Task: estimate the r2SCANh result for CdZn4Te5 (I-4).
Answer: net spin moment 0.00 Bohr magnetons per atom

Task: estimate the r²SCAN result for intermetallic Sc3Mg3In2 (P4/mmm, #123) (remark: the magnetic order is undecided).
Answer: maximum on-site magnetic moment 0.38 Bohr magnetons, magnetization 0.05 T, absolute spin polarisation at the Fermi level 13 % and energetic preference for ferromagnetism over the lowest-lying alternative ordering -3 meV per magnetic atom

Task: estimate the HSE result for Rb5DyO4 (rubidium dysprosium oxide) (Pmmn, #59) (remark: 4f levels left out).
Answer: calculated smallest direct gap 3.05 eV

Q: What does r²SCAN give for TiVC2 (R-3m)?
A: The formation energy is -0.77 eV atom⁻¹.

Task: estimate the r²SCAN result for intermetallic YZnSn (P63/mmc, #194).
Answer: cell volume per atom 23.2 Å3/atom

Task: estimate the r2SCAN+U result for La3WO7 (lanthanum tungsten oxide) (P21/m, #11).
Answer: cell volume per atom 14.9 Å3/atom

Q: What does r²SCAN give for intermetallic Mg3Cu3Ga8 (Immm, #71)?
A: The net spin moment is 0.00 Bohr magnetons per atom.

Q: What does derived from a search for surface states (r2SCAN+rVV10) give for Cd4Te3S (Pmm2, #25) (remark: may differ on a face or cut of like energy)?
A: The surface-to-bulk band gap ratio (semilocal DFT) is 100 %.

Q: What does r²SCAN give for RbMo3Te3 (rubidium molybdenum telluride) (P63/m, #176)?
A: The rigidity modulus is 17 GPa and the Young modulus is 43 GPa.

Q: What does r²SCAN give for Rb2GeTeO6 (R3, #146)?
A: The formation energy is -1.60 eV atom⁻¹.

When AgAsSe2 (R-3m) is measured, the volume is 22.54 Å³/atom (diffraction).
Task: estimate the r²SCAN result for AgAsSe2 (R-3m, #166).
Answer: cell volume per atom 21.4 Å3/atom

Q: What does r²SCAN give for Li7W5O16 (Cm)?
A: The cell volume per atom is 10.1 Å3/atom.

Task: estimate the r²SCAN result for a (011)-oriented surface of Er2CuGe6 (erbium copper germanide) (Amm2, #38).
Answer: surface energy 0.88 J/m²

Task: estimate the r²SCAN result for MgY2Se4 spinel(100) surface (remark: may be polar).
Answer: surface energy 0.72 J/m²

Task: estimate the r²SCAN result for the (10-1) surface of Ge3Si13 (P1) (remark: may be polar).
Answer: surface energy 1.57 J/m²

Q: What does r²SCAN give for Y5C (yttrium carbide) (R-3m, #166)?
A: The cell volume per atom is 28.5 Å3/atom.